ordered In0.75Ga0.25Te0.5Se0.5 [P3m1, #156], point defect Br_Se (next to 3 Ga), 1 in every 8 substituted; PBE+D3(BJ) (remark: doubtful); net spin moment of the cell: 0.110 μB; largest spin moment on one atom: 0.008 μB
CuGaSSe [Cc, #9]; DFT-PBE; hole mass (harmonic mean over directions): 0.252 m_e
ZrTiN2 [R-3m], neutral Zr vacancy, 28-atom cell; DFT-PBEsol; density of states within about 0.4 eV of the Fermi level: 0.290 states/eV per atom
ordered Ge0.75Si0.25 [P-6m2, #187], point defect As_Ge (site 1 of 3), 1 in every 24 substituted; DFT-PBEsol; substitution energy: 0.31 eV
Cu4Al [R-3m, #166], (10-11) facet, 9.0 Å thick film; DFT (LDA); density of states within about 0.2 eV of the Fermi level: 0.338 states/eV per atom
ordered RuGe0.5Si0.5 [P21, #4], (001) facet, 9.5 Å thick film; DFT (LDA); work function: 4.85 eV
ordered In0.5Al0.125Ga0.375P0.75As0.25 [Pm, #6]; MACE-MPA-0+D3(BJ) (machine-learned potential); volume: 23.6 Å³/atom
chalcopyrite-type zinc tin antimonide, (110) facet, 4.4 Å thick film; DFT-PBEsol; ionization energy: 4.81 eV
lithium indium selenide (LiInSe2) [Pna21, #33]; MACE-MPA-0+D3(BJ) (machine-learned potential); energy of formation: -0.89 eV/atom
PtRh2Co3 [P1, #1]; r²SCAN+rVV10; calculated band gap: 0.00 eV
ordered Mg0.5Zn0.5O [P-6m2, #187], (11-20) facet, 5.3 Å thick film; DFT (LDA); ionization energy: 4.89 eV
Mo3Ru3Co [R3m, #160], (11-20) facet, 4.0 Å thick film; DFT-PBEsol; net moment: 0.17 μB/atom
ordered Ba0.5Sr0.5F2 [R-3m, #166], (11-20) facet, 8.6 Å thick film; DFT (LDA); electron affinity: 1.24 eV
ordered Cd0.25Zn0.75O [Cm, #8]; WC; calculated smallest direct gap: 0.251 eV; vs experimental value: Cd0.25Zn0.75O (alloy, P63mc): band gap 2.46 eV (film, near-band-edge luminescence)
AgAl [R-3m], neutral Al vacancy, 32-atom cell; LDA+SOC; density of states within about 0.4 eV of the Fermi level: 0.360 states/eV per atom
HfGeN2O [Cc, #9]; SevenNet-l3i5 (machine-learned potential); energy of formation: -1.30 eV/atom
ordered Ga0.4Al0.6P [Cm, #8]; DFT-PBEsol; energy of formation: -0.50 eV/atom
ordered PtGe0.5Si0.5 [Pmma, #51], (100) facet, 9.8 Å thick film; DFT-PBE; density of states within about 0.2 eV of the Fermi level: 0.192 states/eV per atom
wurtzite zinc telluride; MACE-MPA-0 (machine-learned potential); volume: 29.9 Å³/atom; vs experimental value: volume 27.59 Å³/atom (diffraction)
maldonite (Au2Bi), point defect Ge_Bi, 1 in every 8 substituted; PET-MAD-S 1.6 (machine-learned potential); substitution energy: 0.88 eV
Sc2GaN3 [P-3m1], Cd substituting for Ga, 1 in 4; DFT (LDA) (remark: doubtful: it includes the strain energy of another functional's geometry); substitution energy: 2.99 eV
indium monotelluride (InTe) [P-6m2, #187], point defect V_Te[0] (site 2 of 2), 32-atom simulation cell, Te-rich chemical potentials; PBEsol+D3(BJ) (remark: doubtful: it includes the strain energy of another functional's geometry); defect formation energy: 2.54 eV
Ru2GaP [P21, #4], (100) facet, 9.5 Å thick film; DFT-PBEsol; work function: 4.62 eV
ScGe2SbTe5 [P3m1, #156], point defect Li_Ge (site 1 of 2), with 12.5% lithium; rVV10; lattice constant a: 4.255 Å; lattice constant c: 17.44 Å; mean distance from the doped site to its 6 nearest neighbours: 3.013 Å; change in volume per atom: -0.448 %